Calculated properties

[hybrid DFT (HSE06)] Zr-Zn-In compound Zr2ZnIn (No. 123), (110) face, slab thickness = 6.4 Å (remark: doubtful): density of states within about 0.2 eV of the Fermi level = 0.678 states/eV per atom
[hybrid DFT (HSE06)] ytterbium cerium selenide YbCeSe3 (No. 63), (100) face, slab thickness = 6.0 Å (remark: doubtful: it includes the strain energy of another functional's geometry): surface energy = 0.78 J/m²
[PET-MAD-S 1.6 (machine-learned potential)] W3PN2 (R32) (remark: doubtful: the cell and its end members may not have kept one structure): energy of mixing from WN and WP in the P-6m2 structure = 259.7 meV/atom
[r2SCAN+D3(BJ)] TaBSe (R-3m): density of states within about 0.2 eV of the Fermi level = 0.175 states/eV per atom
[DFT (PBEsol)] lanthanum manganese indium sulfide La3MnInS7 (No. 173) (remark: not the ground state): elastic constant C33 = 58.74 GPa, elastic constant C44 = 29.85 GPa, highest zone-centre vibration of the computed cell = 354.7 cm⁻¹, largest spin moment on one atom = 4.175 μB, Poisson's ratio (Hill average) = 0.292, longitudinal speed of sound in a polycrystal = 4.247 km/s
[DFT (r2SCAN)] ScZrTiAl (P4/nmm), (100) surface, 10.4 Å film: work function = 3.57 eV
[PBE0] hafnium zirconium titanium sulfide HfZrTi2S8 (No. 2) (remark: doubtful: it includes the strain energy of another functional's geometry): energy of mixing from ZrTiS4 and HfTiS4 in the C2/m structure = 0.536 meV/atom
[PBEsol+D3] In2S2Se, Sb dopant on a Se site in a sheet, Sb doping level: 25%: calculated gap between filled and empty levels = 0.000 eV
[DFT (r2SCAN)] uranium ruthenium boride URuB4 (No. 65), (010) face, slab thickness = 9.3 Å: density of states within about 0.2 eV of the Fermi level = 0.933 states/eV per atom
[r2SCAN+D3(BJ)-ATM] calcium gallium oxide Ca3Ga2O6 (No. 139), (101) face, slab thickness = 11.1 Å: surface energy = 1.01 J/m²
[DFT (r2SCAN)] magnesium rhodium arsenide Mg4Rh7As6 (No. 229), neutral Mg antisite on the As site, supercell size: 34 atoms: mean outward shift of the defect site's first shell of neighbours = 0.073 Å, largest shift of a host atom = 0.234 Å
[DFT (r2SCAN)] NaCdAs (Pnma), (001) surface, 8.0 Å film: surface energy = 0.50 J/m²
[DFT (r2SCAN)] Y-Zr compound YZr3 (No. 194), (0001) face, slab thickness = 5.2 Å: surface energy = 1.33 J/m²
[DFT (PBEsol)] Y-Pt-Ag compound YPtAg2 (No. 139), (100) face, slab thickness = 4.0 Å: calculated band gap = 0.00 eV
[DFT (r2SCAN)] Hf-Rh-Zn compound Hf2RhZn (No. 123), (110) face, slab thickness = 7.0 Å: density of states within about 0.2 eV of the Fermi level = 0.674 states/eV per atom
[DFT (r2SCAN)] Ru-Pt-Ag-Al compound Ru2Pt5AgAl7 (No. 8), neutral Pt monovacancy (site 5 of 5), supercell size: 45 atoms: mean outward shift of the defect site's first shell of neighbours = 0.038 Å, largest shift of a host atom = 1.709 Å
[OFR2] NbN (P-62m): density of states within about 0.4 eV of the Fermi level = 0.157 states/eV per atom
[PET-OMat-S (machine-learned potential)] K2MnI2Cl4 (I4/mmm) (remark: doubtful: the cell and its end members may not have kept one structure): energy of mixing from K2MnCl6 and K2MnI6 in the Fm-3m structure = 10.58 meV/atom
[r2SCAN+SOC] hafnium tantalum aluminum carbide HfTa2AlC2 (No. 194): density of states within about 0.4 eV of the Fermi level = 0.264 states/eV per atom
[vdW-DF2] Sc-Cu-Zn compound Sc3Cu7Zn2 (No. 166), Ag dopant on a Cu site (7-fold site), Ag doping level: 14.3%: density of states within about 0.4 eV of the Fermi level = 0.760 states/eV per atom
[DFT (r2SCAN)] gallium tantalum oxide GaTaO4 (No. 33), (010) face, slab thickness = 9.3 Å: mean distance to the nearest neighbour = 1.895 Å, distance between the film's outermost nuclei = 9.102 Å, shortest distance between two atoms = 1.811 Å
[DFT (r2SCAN)] scandium selenide Sc2Se3 (No. 70): lattice constant a = 7.737 Å, lattice constant b = 10.89 Å, lattice constant c = 23.10 Å [measured: a = 7.668, b = 10.846 Å (diffraction cell quoted from ICSD 651804, on the paper's own axes)]
[hybrid DFT (HSE06)] InGaPSb (Pmm2), neutral Sb-on-Ga antisite (next to 2 P and 2 Sb), 32-atom cell, from the pure elements (remark: doubtful: it includes the strain energy of another functional's geometry): defect formation energy = 1.71 eV
[vdW-DF3-opt1] molybdenum nitride MoN2 (No. 187), (11-20) face, slab thickness = 8.7 Å: work function = 3.69 eV
[PET-MAD-S 1.6 (machine-learned potential)] PdAuAg (C2): energy of formation = -0.09 eV per atom
[hybrid DFT (HSE06)] Ti-Pd-Sn compound TiPd2Sn (No. 139), (100) face, slab thickness = 8.5 Å: calculated band gap = 0.00 eV
[DFT (r2SCAN)] HfAuIn (P-6m2), (11-20) surface, 11.7 Å film: density of states within about 0.2 eV of the Fermi level = 0.676 states/eV per atom
[DFT-LDA] Sb3Se2 (No. 166), I dopant on a Se site, 1/14 substitution: density of states within about 0.4 eV of the Fermi level = 0.481 states/eV per atom
[HISS] hafnium tin nitride Hf3SnN2 (No. 194), neutral Sn antisite on the Hf site (6-fold site), supercell size: 36 atoms: density of states within about 0.4 eV of the Fermi level = 0.210 states/eV per atom
[hybrid DFT (HSE06)] Ca2Ta2O7 (Fd-3m), Ge substituting for O (next to 4 Ca), 1 in 28: calculated widest gap near the Fermi level = 2.552 eV, calculated gap between filled and empty levels = 0.776 eV, net spin moment of the cell = 2 μB, largest spin moment on one atom = 0.814 μB
[DFT-LDA] strontium palladium copper antimonide Sr2PdCu4Sb3 (No. 21): density of states within about 0.4 eV of the Fermi level = 0.290 states/eV per atom
[DFT (r2SCAN)] Co4Pt3 (I4/mmm), (101) surface, 7.9 Å film: surface energy = 2.20 J/m²